Within r²SCAN, ScZr5ZnSb (space group Immm) is found to have a V/N of 21 Å³ per atom.
As measured, CoSe2 (Pa-3) has a volume of 16.76 Å³/atom (diffraction). Within r²SCAN, orthorhombic cobalt diselenide (space group Pnnm) is found to have a V/N of 17 Å³ per atom.
Within r²SCAN, the calcium magnesium chloride CaMg$_2$Cl$_6$ (space group P-31m) is found to have a V/N of 24 Å³ per atom.
Within r²SCAN, NiPtGeSi (space group Pmn2$_1$) is found to have a V/N of 14 Å³ per atom.
Cr$_3$Si$_5$B (space group C2) was studied in r²SCAN, where its V/N equals 11 Å³ per atom.
KLiO (space group C2/m) was studied in HSE, where its V/N equals 16 Å³ per atom.
the niobium carbide Nb$_3$C$_2$ (space group Fddd) was studied in r²SCAN, where its V/N equals 13 Å³ per atom.
Within r2SCAN+rVV10, the bismuth nickel cobalt sulfide Bi$_2$Ni$_5$Co$_4$S$_8$ (space group C2/m) is found to have a V/N of 15 Å³ per atom.